Computed values

Formula, Symmetry, Case, Theory, Remark, Calculated energy gap [eV], expt.
bcc hafnium, -, -, HSE, -, 0.00, "Hf (hcp, P63/mmc): band gap 0 eV (a metal, no gap)"
NbNi₃, -, "(001) thin film, about 14 Å thick", HSE, -, 0.00, -
ordered ZnTe₀.₂S₀.₄Se₀.₄, P1, -, HSE, -, 2.69, -
Ca₃RhIn₃Ge₂, -, "(10-10) thin film, about 13 Å thick (on the ordered crystal's own axes), with Y for the outermost Ca", r²SCAN, -, 0.00, -
Ca₂AlBiO₆, P2₁/c, -, HSE, -, 3.39, -
HfNbSn, I4/mmm, "(001) surface, 15.2 Å film", HSE, -, 0.00, -
ZrNiGe (0 0 1), P4/nmm, 12.8 Å film, HSE, -, 0.00, -
Ru2IrRhCo, C2/c, -, mBEEF, -, 0.00, -
PbSnSTe, Cm, -, HISS, -, 0.77, -
Ir₂Co (1 0 1), I4/mmm, 10.3 Å film, HSE, -, 0.00, -
LiLuF4, I41/a, -, HSE, -, 9.96, "band gap 10.4 eV (scheelite, single crystal)"
1T-TaTe2, P-3m1, "sheet, 2 layers", HSE06+D3(BJ), -, 0.00, "bulk TaTe2 (C2/m): band gap 0 eV (metallic, no gap)"
Au₃Cu, R-3m, -, HSEsol, -, 0.00, "Au3Cu (ordered L1_2, Pm-3m): band gap 0 eV (metallic, no gap)"
HfTe, P-6m2, "(11-20) surface, 9.2 Å film", HSE, -, 0.00, -
AgCu3, P4/mmm, -, HSE03, -, 0.00, -
Mn3Fe2Co2, R-3m, "(11-20) surface, 4.8 Å film", HISS, doubtful, 0.00, -